{"compound": "ZrTi3O8", "space_group": "P1", "system": "neutral Li interstitial defect (Li_i), pure-element reservoirs, 24-atom supercell", "method": "DFT-PBE", "ΔEf [eV]": -0.27}
{"compound": "SnSi2Ge3", "space_group": "Cm", "system": "neutral H interstitial, 36-atom cell, from the pure elements", "method": "DFT-PBEsol", "remark": "doubtful", "ΔEf [eV]": 1.36}
{"compound": "WRe2S6", "system": "freestanding sheet", "method": "RPBE", "formation enthalpy [eV per atom]": -0.35}
{"compound": "Sc2O3 (scandium oxide)", "space_group": "R-3c", "method": "SevenNet-0 (machine-learned potential)", "atomic volume [Å3/atom]": 11.9, "expt.": "Sc2O3 (Ia-3): volume = 11.80 Å³/atom (diffraction)"}
{"compound": "Ba2TiSnO6", "space_group": "Fm-3m", "method": "r2SCAN+rVV10", "computed width of the largest electronic gap close to EF [eV]": 3.079, "computed HOMO-LUMO energy gap ΔEHL [eV]": 3.079}
{"compound": "fcc Ir", "space_group": "Fm-3m", "system": "(110) surface, 6.8 Å film", "method": "DFT (LDA)", "average DOS within approximately ±0.2 eV of the Fermi level [states/eV per atom]": 1.580}
{"compound": "(1 1 1)-oriented alpha-tin surface", "space_group": "Fd-3m", "system": "film thickness: 7.5 Å, termination: H", "method": "DFT-PBE", "computed Eg [eV]": 0.39, "expt.": "bulk Sn (Fd-3m): band gap = 0 eV (at an unstated temperature)"}
{"compound": "In5Al2As5Sb2", "space_group": "R3m", "system": "Si at the Al position (SiAl) (next to 1 As and 3 Sb), x_Si = 25%", "method": "DFT-r2SCAN", "computed HOMO-LUMO energy gap ΔEHL [eV]": 0.000}
{"compound": "(0001)-oriented t-tellurium surface", "system": "film thickness 11.9 Å", "method": "WC", "computed Eg [eV]": 0.00, "expt.": "bulk Te (P3121): band gap = 0.33 eV (0 K)"}
{"compound": "Ga3AlP4", "space_group": "Pmm2", "system": "neutral Ga interstitial, 32-atom cell, from the pure elements", "method": "DFT-PBEsol", "ΔEf [eV]": 3.41}
{"compound": "La3Ti2AlO9", "space_group": "P-3m1", "method": "SevenNet-0 (machine-learned potential)", "atomic volume [Å3/atom]": 11.9}
{"compound": "Hf3Ge2", "space_group": "P4/mbm", "system": "Zr at the Hf position (ZrHf) (4-fold site), 1 out of 18", "method": "SCAN", "remark": "doubtful: it includes the strain energy of another functional's geometry", "substitution energy E_sub [eV]": -0.21}
{"compound": "VWSi2C4", "space_group": "P3m1", "system": "neutral C vacancy (Vac_C) (next to 3 Si and 1 V), 32-atom supercell", "method": "WC", "average DOS within approximately ±0.4 eV of the Fermi level [states/eV per atom]": 0.471}
{"compound": "TiMoC", "space_group": "P3m1", "system": "B at the C position (BC), 1 out of 9", "method": "MACE-MPA-0 (machine-learned potential)", "substitution energy E_sub [eV]": 0.63}
{"compound": "ZrPtSi2", "space_group": "Pmn2_1", "system": "neutral Pt vacancy (VPt), 32-atom supercell", "method": "DFT-PBE", "average DOS within approximately ±0.4 eV of the Fermi level [states/eV per atom]": 0.356}
{"compound": "skippenite (Bi2Se2Te)", "system": "freestanding sheet, 3 layers thick", "method": "DFT (LDA)", "E_vac − E_VBM [eV]": 5.56}